First-principles data

formula	space group	system	method	cell volume per atom [Å^3/atom]	observed
La$_{4}$SnSe$_{3}$	No. 139	+1.6% uniaxial deformation along [100]	SG4	29.3	-
wurtzite ZnTe	P63mc	-	r²SCAN+D3(BJ)	27.8	volume 27.59 Å³/atom (diffraction)